Calculated properties

1. Y$_{3}$CdN [Imma]: r2SCAN B$_{0}$ 86 GPa
2. As$_{2}$Te$_{2}$Se [C2/m]: r2SCAN+D4 magnetization M 0.00 Bohr magnetons per atom
3. K2NaGaAs2 [Ibam]: r2SCAN+rVV10 mean atomic volume 26.7 Å³ per atom; vs expt.: volume = 27.31 Å³/atom (diffraction)
4. Mg3Zr5 [Pmm2], (011) surface, slab: large: BEEF-vdW, on RPBE's structures adsorption energy ΔE_O calculated with the BEEF-vdW functional -3.49 eV
5. Nb$_{3}$Mo (110) surface [P4/mmm]: r2SCAN E$_{vac}$ − E$_{F}$ 4.51 eV
6. Th$_{3}$Ge$_{2}$ [P4/mbm]: r2SCAN calculated density 10.50 g/cm^3, formation energy with respect to competing phases -4 meV atom⁻¹, cohesive energy of the solid 5.87 eV/atom, total DOS at the Fermi energy 0.82 per eV per atom; vs expt.: density = 10.48 g/cm³ (tetragonal)
7. CaZnGe (0001) surface [P6$_{3}$/mmc]: r2SCAN E$_{vac}$ − E$_{F}$ 1.71 eV
8. Rb$_{3}$PbF$_{6}$ [P2$_{1}$/c]: HSE06 calculated bandgap 1.43 eV
9. CuGaTeS [I2$_{1}$2$_{1}$2$_{1}$]: HSE06 calculated bandgap 1.36 eV
10. CdIn4As4Se [R3m], interstitial Cu: a hydrogen-like model (on r2SCAN+rVV10's band mass) (remark: a hydrogen-like estimate) defect donor level below the conduction band edge 0.00 eV, deepest defect energy level (above the VBM or below the CBM, whichever is closer) 0.00 eV
11. hexagonal Mn$_{3}$Ge: r2SCAN largest local moment 3.67 μ_B, μ$_{0M}$ 0.56 T, absolute value of the spin polarization at E$_{F}$ 27 %, energy change from FM to the most stable non-FM ordering -88 meV per magnetic atom; vs expt.: ordered moment = 2.5 μB (for Mn, roughly, at 100 K, by neutron diffraction, on a powder); Mn3Ge (D0_22, I4/mmm): saturation magnetisation = 0.09 T (298 K)
12. Sc3Te [Cmcm], (010) surface: the study of adsorption in BEEF-vdW (on RPBE's structures) σ$_{BEEF}$-vdW(ΔE$_{ads}$(O)) 0.44 eV
13. Al$_{2}$Si$_{2}$O$_{7}$ [C2/c], interstitial P: the study of a defect (r2SCAN, against HSE06's band edges) defect formation energy for a midgap Fermi level, minimized over the allowed atomic chemical potentials 4.79 eV, energy to form the interstitial from its elemental reservoir at a mid-gap Fermi level 4.79 eV
14. Sn(PO4)F [Pnma]: the study of doping limits (r2SCAN, against HSE06's band edges) n-type pinning energy below the CBM 0.42 eV, p-type doping limit above the VBM 1.43 eV
15. W2NCl9 [P21/c], interstitial Na: r2SCAN+rVV10, against HSE06's band edges defect donor level below the conduction band edge 0.72 eV, deepest defect energy level (above the VBM or below the CBM, whichever is closer) 0.72 eV
16. Tl$_{3}$LaO$_{6}$ (10$\bar{3}$) surface [P2$_{1}$/m]: r2SCAN E$_{vac}$ − E$_{F}$ 5.92 eV
17. zinc-blende CdTe [F-43m]: an optimally tuned hybrid with spin-orbit coupling calculated bandgap 1.60 eV; vs expt.: band gap = 1.45 eV (bulk)
18. InAsSe (150) surface [Cmcm]: r2SCAN+rVV10 (remark: perhaps lowered by a distortion) surface energy 0.20 J m⁻²
19. Al$_{2}$GeTe [Pmc2$_{1}$]: HSE06 calculated bandgap 1.31 eV
20. Ac$_{4}$GeSe$_{3}$ [I4/mmm]: r2SCAN+rVV10 mean atomic volume 32.1 Å³ per atom
21. beta-HgO$_{2}$ (121) surface: r2SCAN surface energy 0.49 J m⁻²
22. DyHfF$_{7}$ [P2$_{1}$]: HSE06 (remark: 4f levels left out) calculated bandgap 9.20 eV
23. Ba2ZnGe2OS6 [P-421m]: an optimally tuned hybrid (PBE-based) tuned short-range Hartree–Fock exchange fraction 34.1 %, spread of the Wannier function used for tuning 2.28 Å²
24. AgC$_{3}$O$_{5}$N$_{5}$ (100) surface [P2$_{1}$/c]: r2SCAN surface energy 0.19 J m⁻²
25. BaRhAl$_{4}$ [Pmma]: r2SCAN root mean square Fermi velocity 5.54 10⁵ m/s, unscreened plasma frequency along a 3.20 eV, plasma frequency along the b axis 4.05 eV, plasma energy along the c direction 2.93 eV
26. ScPdSi [Pnma]: r2SCAN modulus of elasticity in shear 52 GPa, tensile modulus 137 GPa
27. Mo5SiB2 [I4/mcm]: r2SCAN modulus of elasticity in shear 156 GPa, tensile modulus 395 GPa; vs expt.: shear modulus = 151 GPa (single crystal, isotropic average of single-crystal elastic constants), Young's modulus = 383 GPa (single crystal, isotropic average of single-crystal elastic constants)
28. half-Heusler ZrPdSn: HSE06 calculated lowest direct bandgap 1.45 eV, calculated band gap with SOC 0.63 eV
29. HfNi$_{4}$As$_{2}$ [P4$_{2}$/mnm]: r2SCAN (remark: the magnetic order is undecided) largest local moment 0.09 μ_B, μ$_{0M}$ 0.05 T, absolute value of the spin polarization at E$_{F}$ 4 %, energy change from FM to the most stable non-FM ordering 0.0 meV per magnetic atom
30. RbCdBr$_{3}$ [Pnma]: r2SCAN+rVV10 formation energy from the elements -1.46 eV/atom; vs expt.: formation enthalpy = -727 kJ/mol (by solution calorimetry)
31. Mn$_{3}$WSe$_{6}$ [R3]: r2SCAN formation energy from the elements -0.60 eV/atom
32. löllingite-type RuAs$_{2}$: r2SCAN+rVV10 B$_{0}$ 168 GPa